DFT results

1. magnesium tin nitride (MgSnN₂) in I-42d, tetragonal: PBEsol elastic Debye temperature 471.4 K
2. GaAlNAs in P3m1, trigonal, +0.75% axial strain in the [0001] direction: AM05 density of states within about 0.2 eV of the Fermi level 0.106 states/eV per atom
3. SrSbBr in Fdd2, orthorhombic: PET-MAD-S 1.6 (machine-learned potential) bulk modulus 28 GPa
4. Hf2TiC3 in Immm: PET-OMAD-S (machine-learned potential) lowest optical phonon at the zone centre (negative if imaginary) 148.8 cm⁻¹
5. brookite (titanium(IV) oxide), -1% axial strain in the [001] direction: PBE volume 11 Å³/atom [experiment: unstrained TiO2 (Pbca): volume 10.72 Å³/atom (diffraction)]
6. AlN in Pa-3: r2SCAN+rVV10 (remark: doubtful: it includes the strain energy of another functional's geometry) energy relative to the wurtzite structure 455.6 meV/atom
7. Al₃P₂As in Cc, monoclinic: PBEsol volume 21 Å³/atom
8. CsCu₂Br₃ in Cmcm, orthorhombic, uniaxial ε_[010] = +1%, ε⊥ = 0: PBE+D3(BJ) electron effective mass 0.33 m_e